Within PET-OMAD-S (machine-learned potential), BiNbO₄ (space group No. 36) (+1% biaxial strain in the (001) plane) is found to have a V/N of 13.9 A^3/atom. In experiments on unstrained BiNbO4 (P-1), the volume is 13.55 Å³/atom (diffraction).

Cu₃P (space group No. 221) was studied in HSEsol, where its theoretical direct gap Eg,dir equals 1.237 eV.

Within MACE-MPA-0 (machine-learned potential), ZrTaV₁₀ (space group No. 12) (remark: without LO-TO splitting) is found to have a highest-frequency Γ mode without LO–TO splitting of 244 1/cm.

Within hybrid DFT (HSE06), SnGe7 (space group P3m1) is found to have a theoretical bandgap of 0.00 eV. In experiments on SnGe7 (alloy, Fd-3m), the band gap is 0.44 eV (film, 295 K, micro-photoluminescence peak of the direct band-edge emission).

Ga₇NP₆ (space group No. 119) was studied in DFT (r2SCAN), where its ΔHf equals -0.44 eV per atom.

Within hybrid DFT (HSE06), Ba₂SrGa₂ (space group No. 164) is found to have a V/N of 39.2 A^3/atom.

rock-salt LaSe (space group Fm-3m) was studied in PET-OMAD-S (machine-learned potential), where its V/N equals 27.3 A^3/atom. In the lab, LaSe (Fm-3m) shows a volume of 27.60 Å³/atom (diffraction).

Within DFT (r2SCAN), Cu2GeS2Te (space group Imm2) (+2% uniaxial strain along [010], other dimensions held) is found to have a softest optical mode frequency at q = 0 (negative if unstable) of 66.67 1/cm.

Within DFT (PBEsol), PtIr₂Cu₃ (space group No. 187) (+1.5% biaxial strain in the (0001) plane) is found to have a softest optical mode frequency at q = 0 (negative if unstable) of 43.91 1/cm.

Within DFT (PBEsol), Ga₂Al₄P₃Bi₃ (space group No. 115) (remark: without LO-TO splitting) is found to have a highest-frequency Γ mode without LO–TO splitting of 385 1/cm.

Within DFT (r2SCAN), MgSc₃Mn₂ (space group No. 123) (remark: doubtful: it relaxed to a cell whose proportions differ from the given one's by over 8%) is found to have a magnetization M of 1.02 μB/atom.

MgCuAl (space group No. 189) was studied in hybrid DFT (HSE06), where its stiffness matrix element C33 equals 127.4 GPa, its stiffness matrix element C44 equals 33.92 GPa, its ν (Hill average) equals 0.319, its longitudinal sound speed in the polycrystalline material equals 5.492 km s⁻¹, its transverse acoustic velocity vT in polycrystalline form equals 2.833 km s⁻¹ and its Debye temperature from elastic constants equals 370.7 K.